{"formula": "ZnAg3Au12", "sg": "P4/mmm", "case": "neutral Au vacancy (site 1 of 5), supercell of 32 atoms", "xc": "PBEsol", "density of states within about 0.4 eV of the Fermi energy [states/eV per atom]": 0.294}
{"formula": "GaInZnMg6", "sg": "P-62c", "xc": "r2SCAN", "formation energy from the elements [eV/atom]": -0.11}
{"formula": "AlIn2BSb4", "sg": "Cm", "xc": "PET-OMAD-S (machine-learned potential)", "elastic Debye temperature θ_D [K]": 223.7}
{"formula": "Sr3Ba3As4P2", "sg": "P-62m", "case": "neutral As-on-P antisite, 36-site supercell, all Δμ = 0 relative to the elemental phases", "xc": "HSE06", "remark": "doubtful: it includes the strain energy of another functional's geometry", "formation energy E_f [eV]": -0.17}
{"formula": "GaAl2PSb2", "sg": "Cm", "case": "(010) surface, 6.3 Å film", "xc": "HSEsol", "electron affinity [eV]": 4.82}
{"formula": "Cd2Rb2OSe2", "sg": "C2/m", "case": "(0 1 0)-oriented surface, 10.6 Å thick film", "xc": "MACE-MPA-0 (machine-learned potential)", "γ_surf [J m⁻²]": 0.37}
{"formula": "Mg6Si2N", "sg": "Fm-3m", "case": "(111) surface, 19.5 Å film", "xc": "r2SCAN+rVV10", "remark": "doubtful: it includes the strain energy of another functional's geometry", "γ_surf [J m⁻²]": 0.90}
{"formula": "ZnCd5S6", "sg": "Pm", "case": "neutral Cd vacancy (site 5 of 5), 24-site supercell, all Δμ = 0 relative to the elemental phases", "xc": "HSE06", "remark": "doubtful: it includes the strain energy of another functional's geometry", "formation energy E_f [eV]": 4.80}
{"formula": "EuNiGe3", "sg": "I4mm", "case": "neutral Ni vacancy, 25-atom cell, from the pure elements", "xc": "PBEsol", "formation energy E_f [eV]": 1.62}
{"formula": "chromium triiodide (CrI3)", "case": "free-standing 2D crystal", "xc": "TPSS", "VBM depth below vacuum [eV]": 5.91}
{"formula": "TlY2RbS4", "sg": "P-6m2", "case": "(11-20)-oriented surface, 8.0 Å thick film", "xc": "r2SCAN", "γ_surf [J m⁻²]": 0.65}
{"formula": "BiInAu2Sn", "sg": "P3m1", "xc": "r2SCAN", "unit cell dimension a [Å]": 4.616, "unit-cell edge length c [Å]": 15.29, "D_calc [g/cc]": 9.850, "mean distance to the closest neighbouring atom [Å]": 2.767, "average nearest-neighbor distance around Au (CN = 5) [Å]": 2.768}
{"formula": "RuAl2", "sg": "Fddd", "xc": "HSE06", "computed largest spacing between adjacent energy levels near the Fermi level [eV]": 0.629, "computed E_gap (HOMO-LUMO) [eV]": 0.629, "observed": "band gap 0.3 eV (polycrystal, 95% dense, Arrhenius fit of resistivity above 500 K)"}
{"formula": "ZnVO3", "sg": "Pnma", "case": "(100) surface, 5.1 Å film", "xc": "PBEsol", "total magnetic moment per atom [μB/atom]": 0.20}
{"formula": "Ga2In", "sg": "Fd-3m", "case": "Pb-on-In substitution, substituted fraction x = 1/8", "xc": "WC", "remark": "doubtful", "density of states within about 0.4 eV of the Fermi energy [states/eV per atom]": 0.466}
{"formula": "fergusonite yttrium orthovanadate", "case": "W-on-Y substitution, substituted fraction x = 1/4", "xc": "HLE17", "net spin magnetisation per cell [Bohr magnetons]": 3.007, "highest spin magnetic moment among all atomic sites [Bohr magnetons]": 1.147}
{"formula": "CeNbO4", "sg": "I41/a", "case": "(001) surface, 11.2 Å film", "xc": "PBEsol", "γ_surf [J m⁻²]": 0.77}
{"formula": "HgSr2AsSb", "sg": "Cmc21", "case": "(1 0 0)-oriented surface, 6.9 Å thick film", "xc": "HSE06", "VBM depth below vacuum [eV]": 4.29}
{"formula": "CdNiF4", "case": "(010) film, about 10 Å thick ({110} on the underlying tetragonal axes), with Br for the outermost F", "xc": "PBEsol+DMFT", "largest persistent d-electron local moment in the paramagnet [Bohr magnetons]": 1.938, "largest instantaneous d-electron local moment [Bohr magnetons]": 1.954}
{"formula": "AlAuS2", "sg": "P42/m", "case": "neutral Al vacancy, 32-site supercell, all Δμ = 0 relative to the elemental phases", "xc": "PBEsol", "formation energy E_f [eV]": 5.50}
{"formula": "orthorhombic ZnGeN2", "sg": "Pna21", "case": "(010) surface, 6.4 Å film", "xc": "HSE06", "electron affinity [eV]": 3.94}
{"formula": "InHf6N", "sg": "R-3", "case": "neutral He at an interstitial site, 32-site supercell, all Δμ = 0 relative to the elemental phases", "xc": "PET-OMat-S (machine-learned potential)", "formation energy E_f [eV]": 1.20}
{"formula": "NiIr", "sg": "R-3m", "case": "(10-10)-oriented surface, 6.1 Å thick film", "xc": "r2SCAN+rVV10", "remark": "doubtful: it includes the strain energy of another functional's geometry", "γ_surf [J m⁻²]": 3.10}
{"formula": "Ca2Pd2TeSeO12", "sg": "C2", "xc": "r2SCAN", "atomic volume [Å³/atom]": 12.5}